Calculated properties

compound & symmetry & system & method & remark & result & measured \\
\hline
SnGa$_{6}$Ag & #123 & - & PET-MAD-S 1.6 (machine-learned potential) & - & G$_{VRH}$ 3.26 GPa; Hill Young's modulus E$_{H}$ 9.59 GPa; elastic stiffness constant C$_{11}$ 66.10 GPa; elastic stiffness constant C$_{12}$ 55.04 GPa; elastic stiffness constant C$_{13}$ 51.80 GPa; elastic stiffness constant C$_{33}$ 58.38 GPa & - \\
La2RhGa4Ge2 & I4/mmm & - & MACE-MPA-0 (machine-learned potential) & - & E$_{f}$ -0.69 eV/atom & - \\
Al5PtNi2 & I4/mmm & on the lattice of Fe5PtNi2 & HSE & - & computed E$_{gap}$ 0.00 eV & - \\
SnZrHf$_{2}$Te$_{6}$S$_{2}$ & #10 & same cell size and shape as Hf$_{2}$TiSnTe$_{6}$S$_{2}$ & rev-vdW-DF2 & - & DOS near E$_{F}$ (about ±0.4 eV) 0.344 states/eV per atom & - \\
C26H8F4N4S2 & P21/c & at 1.5 GPa & r2SCAN+D3(BJ) & - & V/N 10.5 A^3/atom & C26H8F4N4S2 (P21/c) at ambient pressure: volume 12.05 Å³/atom (298 K, diffraction) \\
LaIn2BiSe4 & P2/m & +2.4% biaxial strain in the (010) plane & LAK & doubtful & 589 nm refractive index 4.163; 589 nm extinction coefficient 0.524 & - \\
Al$_{3}$NiTi$_{2}$ & #166 & - & GGA-PBEsol & without LO-TO splitting & highest-frequency Γ mode without LO–TO splitting 541 1/cm & - \\
Co$_{2}$ZrSiGe & #107 & - & PET-OMat-S (machine-learned potential) & - & compression modulus 165 GPa & - \\
diiron silicide & #164 & uniaxial [0001] strain of +0.8% & HSE & - & total magnetic moment per atom 1.48 μB per atom & - \\
C14H12CoN2O10 & P-1 & - & LC-ωPBE & - & computed E$_{gap}$ 8.06 eV & - \\
Y$_{2}$MgSe$_{4}$ & #82 & - & r²SCAN & - & elastic stiffness constant C$_{33}$ 32.22 GPa; elastic stiffness constant C$_{44}$ 8.82 GPa; Poisson's ratio (Voigt–Reuss–Hill average) 0.396 & - \\
TcRb$_{3}$O$_{4}$ & #121 & uniaxial [100] strain of -1% & HSE & - & c lattice constant 8.508 Å; density ρ 4.011 g cm⁻³; average nearest-neighbor distance 2.176 Å; minimum distance from Rb to its nearest neighbors 2.776 Å; maximum first-shell bond length around rubidium 2.882 Å; ⟨ε$_{⊥}$⟩ 0.485 % & - \\
Nb$_{2}$TaSe$_{6}$H$_{3}$ & #9 & - & r2SCAN+D3(BJ) & - & V/N 16.8 A^3/atom & - \\
CoHfSi & #166 & same cell size and shape as VCoSi & GGA-PBEsol & - & elastic stiffness constant C$_{33}$ 370.9 GPa; elastic stiffness constant C$_{44}$ 135.5 GPa; Poisson's ratio (Voigt–Reuss–Hill average) 0.367; longitudinal wave velocity of the polycrystalline aggregate 6.231 km/s; speed of sound (shear waves, polycrystal) 2.853 km/s; θ$_{D}$ from the mean sound velocity 405.3 K & - \\
Pd$_{9}$Mn$_{2}$Zr & #123 & uniaxial [100] strain of -1.2% & r²SCAN & - & total magnetic moment per atom 0.77 μB per atom & - \\
InTlNa$_{2}$Br$_{4}$ & #10 & P2/m ordered phase, 62% dissimilar pairs & PET-MAD-S 1.6 (machine-learned potential) & - & energy difference ΔE with respect to the P2/m arrangement having 46% dissimilar-atom pairs 42.30 meV per atom & - \\
In3Te2 & R-3m & - & PET-MAD-S 1.6 (machine-learned potential) & - & G$_{VRH}$ 16.52 GPa; Hill Young's modulus E$_{H}$ 42.07 GPa; elastic stiffness constant C$_{11}$ 54.60 GPa; elastic stiffness constant C$_{12}$ 18.16 GPa; elastic stiffness constant C$_{13}$ 22.30 GPa; elastic stiffness constant C$_{33}$ 43.89 GPa & - \\
SrMoS4 & I41/amd & +1.5% biaxial strain in the (001) plane & r²SCAN & - & computed E$_{g}$ (direct) 1.338 eV & - \\
Al$_{4}$CoIr$_{2}$ & #123 & - & r²SCAN & - & V/N 14.4 A^3/atom & - \\
GaNi$_{2}$Ti & #123 & (001) biaxial strain, ε = +1.6% & LAK & - & DOS near E$_{F}$ (about ±0.2 eV) 0.764 states/eV per atom; average Fermi velocity 2.553 10⁵ m/s & - \\
LiAgGa2Se4 & I-4 & - & HISS & - & θ$_{D}$ from the mean sound velocity 238.9 K & - \\
beta-SnSe & Cmcm & -1.5% biaxial strain in the (001) plane & HSE & - & computed E$_{g}$ (direct) 0.677 eV; directionally averaged hole effective mass (harmonic mean) 0.094 m₀ & unstrained SnSe (Pnma): hole mass 0.35 m_e (photoemission); unstrained SnSe (orthorhombic, Pnma): smallest direct gap 1.2 eV (300 K) \\
Cr$_{3}$Sr$_{2}$As$_{2}$O$_{2}$ & #139 & AFM, alternating (100) planes & GGA-PBEsol & - & computed E$_{gap}$ 0.00 eV & - \\
C$_{10}$H$_{10}$Cl$_{2}$CdN$_{6}$O$_{2}$ & #2 & (001) biaxial strain, ε = -1.2% & rVV10 & - & V/N 10.5 A^3/atom & - \\
SnIn$_{2}$P & #194 & - & HSE & - & computed E$_{gap}$ 0.00 eV & - \\
Eu2H3F & P-3m1 & - & r²SCAN & - & lowest Γ-point phonon frequency excluding acoustic modes (imaginary reported as negative) 78.96 1/cm & - \\
C$_{3}$H$_{6}$N$_{8}$O$_{6}$ & #2 & pressurized to 2 GPa & r2SCAN+D3(BJ) & doubtful & directionally averaged hole effective mass (harmonic mean) 3.995 m₀ & - \\
BaSiS3 & C2/m & - & GGA-PBEsol & - & compression modulus 35 GPa & - \\
Al$_{3}$InSbAs$_{3}$ & #156 & (0001) biaxial strain, ε = -2% & GGA-PBEsol & - & m$_{e}$* 0.08 m₀ & - \\
chalcopyrite zinc tin arsenide & - & ε = +2.4% along [110], all other strain components zero & HSE & - & computed E$_{g}$ (direct) 0.524 eV; strain-induced change in total energy 5.006 meV per atom; axial stress under uniaxial loading (tensile positive) 2.658 GPa & unstrained ZnSnAs2 (I-42d): band gap 0.7 eV \\
CdCu$_{2}$SiTe$_{4}$ & #40 & - & PBEsol+D3(BJ) & - & directionally averaged hole effective mass (harmonic mean) 0.157 m₀ & - \\
BiSbS$_{4}$ & #1 & P1 ordered phase, 50% dissimilar pairs & PET-OMAD-S+D3(BJ) (machine-learned potential) & - & V/N 21.4 A^3/atom & - \\